DFT results

ZrNi2Si2 (I4/mmm), Sb substituting for Si, 1 in 10 by DFT-r2SCAN → lattice parameter a 3.790 Å, lattice parameter c 9.752 Å, mean distance between the dopant and its 5 nearest neighbours 2.461 Å, volume change per atom 3.280 %
W<sub>5</sub>Ag<sub>3</sub> (Immm), (100) face, t<sub>film</sub> = 6.7 Å by DFT-PBEsol (remark: doubtful: the cells may differ in a second way, such as a distortion that only some of them made, so their differences needn't come from the stated change) → E<sub>surf</sub> 2.1 J/m²
thiogallate-type CdAl<sub>2</sub>Se<sub>4</sub>, Mg<sub>Al</sub> center (site 1 of 2), site fraction 1/10 by DFT-r2SCAN → energy of substitution 1.1 eV
Tl<sub>2</sub>MnSnTe<sub>4</sub> (I-42m) by DFT-PBEsol (remark: not the ground state) → volume per atom 30 Å^3/atom [measured: volume 31.72 Å³/atom (175 K, diffraction)]
Cd<sub>2</sub>ZnSeTe<sub>2</sub> (Cmc2<sub>1</sub>), (010) face, t<sub>film</sub> = 3.8 Å by DFT-HSE06 → average nearest-neighbour interatomic distance 2.535 Å, slab thickness d between the centres of the outermost atoms 2.132 Å, shortest interatomic contact 2.387 Å
Pt<sub>2</sub>Si (P31m), Cr<sub>Si</sub> center (site 1 of 2), site fraction 1/9 by PET-OMat-S (machine-learned potential) → energy of substitution 2.3 eV
PbFAt (P4/nmm), isolated sheet, 2 layers thick by DFT-HSE06 → VBM depth below vacuum 6.5 eV
TaWSe2Te2 (P3m1), S substituting for Se (site 2 of 4), 1 in 12 by MACE-MPA-0 (machine-learned potential) (remark: doubtful: it includes the strain energy of another functional's geometry) → energy of substitution -0.3 eV
GaAlAs2 (Pm), neutral As interstitial, 48-atom cell by GW (G0W0 from r2SCAN) → computed largest E<sub>g</sub> near the Fermi energy 0.857 eV
CaAu<sub>2</sub>Al (R-3m), Zr<sub>Ca</sub> center, site fraction 1/8 by SG4 (remark: doubtful: it includes the strain energy of another functional's geometry) → energy of substitution 0.8 eV
Hf<sub>3</sub>SiO<sub>8</sub> (Immm) by DD-r2SCANH → computed E<sub>g</sub> 5.2 eV
TiGeO<sub>4</sub> (Cmmm), Al<sub>Ge</sub> center, site fraction 1/4 by DFT-HSE06 (remark: doubtful: it includes the strain energy of another functional's geometry) → energy of substitution -1.0 eV
Ba<sub>2</sub>SrV<sub>3</sub>O<sub>9</sub> (P-3m1) by DFT-r2SCAN (remark: doubtful: the cell and its end members may not have kept one structure) → energy of mixing ΔE<sub>mix</sub> (reference states: BaVO<sub>3</sub> and SrVO<sub>3</sub>, both in space group Pm-3m) 1.771 meV atom⁻¹
La<sub>3</sub>PAs<sub>2</sub> (Immm) by SevenNet-l3i5 (machine-learned potential) → ΔH<sub>f</sub> -1.6 eV per atom
PbSn<sub>2</sub>ZnSe<sub>4</sub> (P1) by PET-OMat-S (machine-learned potential) → volume per atom 29 Å^3/atom
honeycomb layered Na<sub>3</sub>SbCo<sub>2</sub>O<sub>6</sub>, (010) face, t<sub>film</sub> = 4.5 Å by DFT-HSE06 (remark: doubtful: the result may owe much to the strain of another method's geometry) → VBM depth below vacuum 5.0 eV
α-TeVO<sub>4</sub> by DFT-PBEsol → largest single-site spin moment (m<sub>max</sub>) 0.781 μB
Cd<sub>3</sub>Zn<sub>4</sub>O<sub>7</sub> (R3m), neutral v<sub>Cd</sub> center (site 2 of 3), supercell size: 42 atoms by DFT-HSE06 (remark: doubtful) → cell spin magnetic moment 2 μB
TaSn<sub>2</sub>S<sub>3</sub>TeSe<sub>2</sub> (Cm) by MVS (remark: doubtful: the average over energy may be far from the value at the Fermi level itself, and can even change the other way) → DOS within ~0.4 eV of E<sub>F</sub> 0.318 states/eV per atom
Ni<sub>2</sub>Fe<sub>2</sub>Pd<sub>3</sub> (Cm) by DFT-HSE06 → DOS within ~0.4 eV of E<sub>F</sub> 0.364 states/eV per atom, spin polarization around the Fermi energy -36.08 %, largest single-site spin moment (m<sub>max</sub>) 3.397 μB
AgSn<sub>5</sub> (Fmmm), neutral v<sub>Sn</sub> center (13-fold site), 24-atom supercell, Ag-rich conditions by DFT-r2SCAN (remark: doubtful: it relaxed to a cell whose proportions differ from the given one's by over 8%) → formation energy 0.4 eV
Cu<sub>8</sub>In (I4/mmm), (100) face, t<sub>film</sub> = 11.6 Å by DFT-r2SCAN → average nearest-neighbour interatomic distance 2.468 Å, slab thickness d between the centres of the outermost atoms 10.09 Å, shortest interatomic contact 2.379 Å
ZrRuIrAl (F-43m), neutral Zr<sub>Ru</sub> center, vs. pure elements, 32 atoms/cell by DFT-r2SCAN → formation energy 2.6 eV
VCrIr<sub>6</sub> (P-6m2), neutral Va<sub>Ir</sub> center (site 1 of 2), supercell size: 24 atoms by HISS → DOS within ~0.4 eV of E<sub>F</sub> 0.388 states/eV per atom